DFT results

The (1 1 0) surface of monoclinic In5S7 (space group C2/m) (3.6 Å film) was studied in MS-B86bl, where its work function equals 4.80 eV.

Within DFT (r2SCAN), the neutral silver vacancy (10-fold site) in orthorhombic Ag6ZnSn2 (space group Immm) (27-atom cell) is found to have a mean outward shift of the defect site's first shell of neighbours of -0.045 Å and a largest shift of a host atom of 0.111 Å.

In experiments on CuCNS (P63mc), the band gap is 3.6 eV. beta-CuCNS (space group P6_3mc) was studied in AM05, where its computed widest gap near the Fermi level equals 2.096 eV and its computed gap between filled and empty levels equals 2.096 eV.

Within hybrid DFT (HSE06), Pt substituting for Au in BaAu3Ga2 (space group P6/mmm) (1 in 18) is found to have a substitution energy of -0.84 eV.

Within DFT (r2SCAN), neutral tin on the germanium site (site 7 of 9) in monoclinic ordered Sn0.3125Ge0.5625Si0.125 (space group Cm) (48-atom cell) is found to have a mean outward shift of the defect site's first shell of neighbours of 0.130 Å and a largest shift of a host atom of 0.132 Å.

Within DFT-PBEsol, the neutral tin vacancy (8-fold site) in tetragonal Sr2AgSn5 (space group I4mm) (32-atom cell) is found to have a density of states within about 0.4 eV of the Fermi level of 0.446 states/eV per atom.

Within hybrid DFT (HSE06), the (010) surface of Ba3Mg2As4 (space group C2/m) (6.8 Å film) is found to have an ionization energy of 3.08 eV.

Within r2SCAN+rVV10, the (1 0 0) surface of tetragonal BaCuAlSi2 (space group I-4m2) (4.3 Å film) is found to have a surface energy of 0.96 J/m2.

Within HSEsol, the neutral iron vacancy in rhombohedral MnRuFeAl (space group R3m) (32-atom cell) is found to have a density of states within about 0.4 eV of the Fermi level of 0.324 states/eV per atom, a spin polarisation near the Fermi level of -14.40 %, a net spin moment of the cell of 16.02 μB and a largest spin moment on one atom of 3.923 μB.

The neutral antimony vacancy in tetragonal CoNi2Sb (space group P4/mmm) (32-atom cell) was studied in DFT-PBEsol, where its density of states within about 0.4 eV of the Fermi level equals 1.059 states/eV per atom, its spin polarisation near the Fermi level equals -28.38 %, its net spin moment of the cell equals 6.425 μB and its largest spin moment on one atom equals 1.078 μB.

Within r2SCAN+D3(BJ), gallium on the cadmium site in monoclinic K2CdAsH (space group P2_1/m) (1 in 8) is found to have a substitution energy of 0.78 eV.

Within optB88-vdW, a sheet of Sn2HfSiO6 (space group R3) (3 layers) (remark: doubtful) is found to have an ionization energy of 4.65 eV.

Within hybrid DFT (HSE06), orthorhombic InGaAl3P5 (space group Imm2) is found to have a computed band gap of 2.23 eV.

Within rVV10, niobium on the platinum site (site 1 of 2) in trigonal SnPt3Se8 (space group P-3m1) (1 in 9) is found to have a substitution energy of -0.29 eV.

Within DFT-PBEsol, Zn substituting for Ag (site 3 of 4) in Au5Ag4In6 (space group Cm) (1 in 12) is found to have a substitution energy of -0.51 eV.

Within DFT (LDA), Bi substituting for Cd (site 3 of 4) in Cd4Zn2S3Te3 (space group P1) (1 in 8) (remark: doubtful: it includes the strain energy of another functional's geometry) is found to have a substitution energy of 1.82 eV.